Calculations on tetragonal SnCdO2 [P4mm] (under 3 GPa pressure) with DFT (PBE) yield an electron effective mass of 0.35 m_0. With SevenNet-l3i5+D3(BJ) (machine-learned potential), we obtain for monoclinic In4AlGaSe3S3 [Cm] (ε_biax = +1% in the (001) plane) (remark: doubtful: it relaxed to a cell whose proportions differ from the given one's by over 8%) an E(ε) − E(0) of 1.069 meV/atom and a mean in-plane stress (negative in compression) of 0.753 GPa. Calculations on trigonal Al4As3P [P3m1] with GW (G₀W₀@PBE) yield a calculated E_g (direct) of 2.588 eV. Calculations on MnVN2Br2 [P-6m2] (+1.5% biaxial strain in the (0001) plane) with r2SCAN meta-GGA yield a calculated band gap of 0.00 eV. Calculations on rhombohedral InAlO3 [R32] with DFT (PBE) yield an a-axis length of 5.234 Å, a c-axis length of 13.76 Å, a volumetric mass density of 5.795 g/cc and a mean distance to the closest neighbouring atom of 1.991 Å. With DFT (PBEsol), we obtain for monoclinic TiSn3S6Se2 [Cm] an a-axis length of 12.36 Å, a b of 7.509 Å, a c-axis length of 7.181 Å, a volumetric mass density of 4.511 g/cc, a mean distance to the closest neighbouring atom of 2.504 Å and a β angle of the conventional unit cell of 123.6 °. Calculations on cubic Ce3InO [Pm-3m] with DFT (PBEsol) yield a density of states N(E) averaged over approximately E_F ± 0.2 eV of 2.485 states/eV per atom, a spin polarization ratio near the Fermi energy of 25.58 %, a G_H of 51.39 GPa, an E_VRH of 127.7 GPa, a stiffness matrix element C11 of 168.4 GPa and a stiffness matrix element C12 of 39.93 GPa. With PET-MAD-S 1.6 (machine-learned potential), we obtain for rhombohedral CuAlSSe [R3m] a bulk modulus B_0 of 60 GPa. Calculations on orthorhombic Hf4O7Te [Pmm2] with MACE-MPA-0 (machine-learned potential) yield a volume per atom of 14.8 Å³ per atom. With r2SCAN meta-GGA, we obtain for L10 PtPd (ε_biax = +0.75% in the (001) plane) a density of states N(E) averaged over approximately E_F ± 0.2 eV of 1.764 states/eV per atom and a ⟨v_F⟩ of 3.341 10⁵ m/s. With DFT (PBE), we obtain for an atomically thin sheet of SiSSe (lattice fixed to that of GeSSe) (remark: doubtful) an electron affinity of 5.55 eV. Calculations on CsReSe4 [I41/amd] with MACE-MPA-0+D3(BJ) (machine-learned potential) (remark: without LO-TO splitting) yield a highest-frequency Γ mode without LO–TO splitting of 285 cm^-1. Calculations on monoclinic In4SeS3 [Pm] with DFT-LDA yield an electron effective mass of 0.20 m_0. Calculations on an atomically thin sheet of platinum(IV) oxide (PtO2) (-1.6% in-plane biaxial strain) with PW91 yield an E(ε) − E(0) of 8.242 meV/atom and a mean in-plane 2D stress (positive = tensile) of -2.886 N/m. Calculations on trigonal Cu4Sc3GaO8 [P-3m1] with DFT (PBEsol) (remark: doubtful) yield a hole conductivity effective mass (directional harmonic mean) of 8.297 m_0. Calculations on B-vanadia with DFT (PBEsol) (remark: doubtful) yield an electron effective mass of 1.22 m_0. With DFT (PBE), we obtain for orthorhombic NbW2MoSe8 [Pmm2] (+1.5% (010) biaxial strain, out-of-plane dimension fixed) a calculated band gap of 0.00 eV. With WC, we obtain for wurtzite gallium(III) phosphide (+1% strain applied along the [1-100] axis) an electron effective mass of 0.17 m_0. In experiments on unstrained GaP (zincblende, F-43m), the electron mass is 0.35 m_e. Calculations on tetragonal AgCu2AuSn2 [I4mm] with LAK (remark: doubtful: it includes the strain energy of another functional's geometry) yield a formation energy per atom of 0.15 eV atom⁻¹. With PET-MAD-S 1.6 (machine-learned potential), we obtain for hexagonal HfCd2 [P6_3/mmc] a volume per atom of 20.6 Å³ per atom. With PET-MAD-S 1.6 (machine-learned potential), we obtain for tetragonal TlNaSn2I6 [P4/mmm] (remark: without LO-TO splitting) a highest-frequency Γ mode without LO–TO splitting of 126 cm^-1. With r2SCAN meta-GGA, we obtain for monoclinic RuCoNi2Si8 [P2/m] a formation energy per atom of -0.38 eV atom⁻¹. Calculations on rhombohedral K4ZnP2 [R-3m] with PET-OMat-S (machine-learned potential) yield a formation energy per atom of -0.42 eV atom⁻¹. With DFT (PBEsol), we obtain for InScO3 [P3m1] (remark: without LO-TO splitting) a highest-frequency Γ mode without LO–TO splitting of 560 cm^-1. Calculations on monoclinic Ga2AlBP4 [Pm] (ε_biax = -3% in the (001) plane) with RPBE+D3 yield an E(ε) − E(0) of 22.57 meV/atom and a mean in-plane stress (negative in compression) of -6.764 GPa. With PBE+D3(BJ), we obtain for MoSeTe [P-6m2] (+0.75% uniaxial strain along [1-100]) an a-axis length of 3.396 Å, a c-axis length of 13.16 Å, a volumetric mass density of 7.679 g/cc, a mean distance to the closest neighbouring atom of 2.621 Å, a minimum first-shell distance around Se of 2.549 Å and a maximum first-shell bond length around selenium of 2.555 Å. Calculations on monoclinic Zr5Te2Se2 [C2/m] (+2% (100) biaxial strain, out-of-plane dimension fixed) with DFT (PBE) yield a density of states N(E) averaged over approximately E_F ± 0.2 eV of 0.636 states/eV per atom, an E(ε) − E(0) of 9.055 meV/atom and a mean in-plane stress (negative in compression) of 2.841 GPa. Calculations on tetragonal Pd3As [I-4] (ε_biax = +2% in the (001) plane) with DFT (PBEsol) yield a calculated band gap of 0.00 eV. Calculations on monoclinic Ni3Ga2Sn2 [Cm] with DFT (PBE) yield a minimum first-shell distance around Ni of 2.456 Å and a maximum first-shell bond length around nickel of 2.793 Å. With DFT (PBE), we obtain for Sc2InN3 [P-3m1] a formation energy per atom of -1.14 eV atom⁻¹. With HSE06 hybrid DFT, we obtain for an atomically thin sheet of SnSSe (+1.2% in-plane biaxial strain) a calculated E_g (direct) of 2.212 eV. With DFT (PBEsol), we obtain for monoclinic InSbSe3 [Cm] (under 0.5 GPa pressure) a calculated E_g (direct) of 1.135 eV. In the lab, InSbSe3 (Pnma) at ambient pressure shows a band gap of 0.92 eV (optical measurement).